Crystal; Space group; Case; Functional; Remark; Result; measured
AlN; -; under uniaxial strain of +2% in the [0001] direction, other dimensions fixed; MEAM (force field); without LO-TO splitting; maximum zone-center phonon frequency (no LO-TO splitting) 774 1/cm; AlN (F-43m): highest zone-centre phonon 646 cm⁻¹ (film, infrared spectroscopic ellipsometry)
NbAl; #166; -; DFT-PBE; -; "calculated density 5.731 g/cm3; mean nearest-neighbour distance 2.890 Å; cell parameter a 2.924 Å; c lattice constant 14.07 Å; avg. NN distance at the Nb site (12 neighbors) 2.907 Å"; -
Bi2Sb4Se6Te3; -; sheet, in-plane ε_xx = ε_yy = -1.2%; DFT-PBE; -; "harmonic mean of the directional hole effective masses 1.073 m₀; ΔE vs. the undeformed cell 2.089 meV/atom; average in-plane stress (tensile positive) -0.961 N/m"; -
MgIn2H8; #164; -; DFT (LDA); -; harmonic mean of the directional hole effective masses 0.813 m₀; -
NiClI; -; sheet, in-plane ε_xx = ε_yy = +1.2%; DFT-PBE; doubtful; calculated band gap 0.17 eV; -
ordered Hf0.2Ti0.8Se2; #164; -; DFT (LDA); doubtful: the average over energy may be far from the value at the Fermi level itself, and can even change the other way; density of electronic states g(E) within roughly 0.4 eV on either side of the Fermi level 0.320 states/eV per atom; -
YSc4InN6; #8; uniaxial strain ε = -1.5% along [010]; DFT (LDA); -; calculated band gap 0.43 eV; -
Cs2TiF6; #164; ε_biax = +1.5% in the (0001) plane, all other strains zero; PBE0; -; calculated band gap 7.95 eV; -